Simulation summary

With WC, we obtain for ordered Mg$_{0.75}$Zn$_{1.25}$Ge in P$\bar{4}$3m a DOS within ~0.4 eV of E$_{F}$ of 0.157 states/eV per atom.

Calculations on beta-cristobalite SiO2 in I-42d with Tersoff (force field) (remark: without LO-TO splitting) yield a highest optical phonon frequency at Γ of 1230 cm^-1. As measured, SiO2 (P42/mnm) has a highest zone-centre phonon of 966.2 cm⁻¹ (Raman).